orthorhombic Ba2TiSnO6 (barium titanium tin oxide) (space group Amm2), uniaxial [100] strain of +2.4%; rigid-ion Morse (force field) (remark: doubtful); E_strained − E_unstrained: 4.031 meV per atom; uniaxial stress (tension positive): 3.888 GPa
monoclinic GeSiN2O (space group Cc), uniaxial [010] strain of +2%; DFT-PBEsol; atomic volume: 13.1 Å3/atom
orthorhombic Sc3Fe2AlO9 (scandium iron aluminum oxide) (space group Cmmm); PET-OMat-S (machine-learned potential); lowest q = 0 optical phonon frequency ν_opt (minus sign if imaginary): -267.4 cm^-1
α-Zr (space group P63/mmc), +1% biaxial strain in the (10-10) plane; DFT (LDA); calculated bandgap energy: 0.00 eV; vs experiment: unstrained Zr (hexagonal, P63/mmc): band gap = 0 eV (a metal, no gap)
trigonal LiAlS2 (lithium aluminum sulfide) (space group P3m1), -3% equibiaxial strain in (0001); DFT-PBEsol; length of lattice vector a: 3.641 Å; c-axis length: 6.537 Å; crystal density: 2.169 g/cm3; mean NN distance: 2.210 Å; smallest first-neighbour distance of sulfur: 2.120 Å; distance from sulfur to the furthest atom in its first coordination sphere: 2.565 Å
rhombohedral PtAuIn2Ge2 (platinum gold indium germanide) (space group R-3m); DFT-PBE; density of electronic states g(E) within roughly 0.2 eV on either side of the Fermi level: 0.395 states/eV per atom
RbHSO4 (space group P21/c); MACE-MPA-0 (machine-learned potential); atomic volume: 16.3 Å3/atom
cubic TaGe (tantalum germanide) (space group F-43m); DFT-PBE; atomic volume: 25.0 Å3/atom
orthorhombic Co3NiSi2 (cobalt nickel silicide) (space group Amm2); DFT-PBE; density of electronic states g(E) within roughly 0.2 eV on either side of the Fermi level: 0.877 states/eV per atom; DOS spin polarization near E_F: -29.77 %; maximum atom-resolved spin moment: 0.790 μB
tetragonal Ni-Ag-Zn compound Ni4AgZn5 (space group P4/mmm), uniaxial [110] strain of -1.5%; DFT-PBE; ⟨ε_⊥⟩: 0.595 %
cubic BN; GW (G0W0@PBE); calculated minimum vertical band gap: 10.89 eV; vs experiment: BN (hexagonal (layered), P63/mmc): smallest direct gap = 6.42 eV (film, 300 K, photocurrent excitation spectroscopy)
CaHoPd2 (space group Fm-3m), -1.5% biaxial strain in the (001) plane; PET-OMat-S (machine-learned potential) (remark: not the ground state); E_strained − E_unstrained: 3.515 meV per atom; mean in-plane normal stress in the tension-positive convention: -1.739 GPa
monoclinic ZrSi2O6 (space group C2); AM05; hole eff. mass (directional harmonic avg.): 4.211 m₀
BaSrRu2O6 (space group Fm-3m); DFT-PBE; total magnetic moment per atom: 0.36 μ_B/atom
cubic Rb2AgSbCl6 (space group Fm-3m), -1.2% equibiaxial strain in (111); DFT-r2SCAN; hole eff. mass (directional harmonic avg.): 0.380 m₀; E_strained − E_unstrained: 1.078 meV per atom; mean in-plane normal stress in the tension-positive convention: -0.426 GPa
Pb2CaTa3O9 (space group P4/mmm), +0.5% biaxial strain in the (001) plane; DFT-PBEsol; atomic volume: 13.1 Å3/atom